{"compound": "BIn₂O₁₂P₃ (0001)", "space_group": "P6₃/m, no. 176", "method": "r2SCAN", "VBM depth below vacuum [eV]": 7.5}
{"compound": "CoNi₃Te₈", "space_group": "Pmma, no. 51", "method": "r2SCAN", "formation energy [eV atom⁻¹]": -0.2}
{"compound": "Al₉Ir₃Sc₂", "space_group": "C2/c, no. 15", "method": "r2SCAN, harmonic", "min ω_opt(Γ) (r2SCAN, < 0 if imaginary) [cm⁻¹]": 80, "r2SCAN frequency of the highest-lying Γ phonon before the LO-TO correction [cm⁻¹]": 426, "lowest cell-doubling phonon frequency (r2SCAN, negative if imaginary) [cm⁻¹]": 57, "r2SCAN most negative phonon frequency (0 if no imaginary modes) [cm⁻¹]": 0, "highest phonon frequency calculated with r2SCAN [cm⁻¹]": 433, "mean phonon wavenumber at the r²SCAN level [cm⁻¹]": 246}
{"compound": "Be3CdPo4", "space_group": "I-42m", "system": "interstitial H", "method": "the study of a defect (r2SCAN, against HSE06's band edges)", "ΔEf of the defect at midgap under optimal growth conditions for its formation [eV]": 1.29}
{"compound": "pyrochlore O₇Pt₂Y₂", "system": "substitutional Sr on the Y site (SrY)", "method": "the study of a defect in DD-RSH-CAM (with r2SCAN's lattice and size correction)", "EC − ED (DD-RSH-CAM) [eV]": 3.39, "DD-RSH-CAM acceptor transition level of the defect relative to the valence band maximum [eV]": 0.83, "depth of the deepest CTL from the closest band edge (DD-RSH-CAM functional) [eV]": 0.83}
{"compound": "Ca₂CuGa₂P₃", "space_group": "P6̄m2, no. 187", "method": "r2SCAN", "modulus of rigidity [GPa]": 54, "Young's modulus E [GPa]": 130}
{"compound": "Bi₃KSr₇Te₃ (022̄1)", "space_group": "R3, no. 146", "method": "r2SCAN+rVV10", "remark": "may be polar", "surface energy [J/m²]": 0.6}
{"compound": "C₂GdKO₆", "space_group": "R3̄, no. 148", "method": "r2SCAN", "D_calc [g/cc]": 3.65, "energy relative to the most stable decomposition products [meV/atom]": 30, "cohesive energy Ec [eV atom⁻¹]": 5.98}
{"compound": "AsPSc₂", "space_group": "R3̄m, no. 166", "method": "PBEsol", "bulk modulus [GPa]": 99}
{"compound": "Pt7Sn3", "space_group": "C2/m", "system": "(100) surface", "method": "r2SCAN", "surface energy [J/m²]": 1.0}
{"compound": "Sm2RuSi", "space_group": "Amm2", "method": "r2SCAN", "D_calc [g/cc]": 7.76, "energy relative to the most stable decomposition products [meV/atom]": 61, "total density of states (TDOS) at EF [per eV per atom]": 0.41}
{"compound": "MgO₅Te₂", "space_group": "P4₂/nbc, no. 133", "system": "ion: Mn2+", "method": "a hybrid's calculation of manganese's light (HSE06 ΔSCF on r2SCAN+U's structure, scaled to measurement)", "Mn²⁺ emission energy [eV]": 1.6}